DFT results

Crystal & Space group & measured & Functional & Energy of formation [eV per atom] \\
\hline
Be2RbP3O10 & C2/c, #15 & - & r2SCAN meta-GGA & -2.6 \\
SnNiCu2 & Pmmn, #59 & SnNiCu2 (alloy, Fm-3m): formation enthalpy -56.39 kJ/mol (298 K, tin solution drop calorimetry) & r2SCAN meta-GGA & 0.0 \\
PaSc3Tl4Te8 & R-3m, #166 & - & r2SCAN+rVV10 & -1.0 \\
InTl2NaI4 & P2/m, #10 & - & r2SCAN+rVV10 & -0.8 \\
Sc2NiPt & P4/mmm & - & r2SCAN meta-GGA & -0.9 \\
RhCoY2O6 & P21/c, #14 & - & r2SCAN+U & -2.6 \\
GaPt2Sr2 & C2/c, #15 & - & r2SCAN meta-GGA & -0.9 \\
Ti3Mn5O16 & Cm, #8 & - & r2SCAN+U & -2.3 \\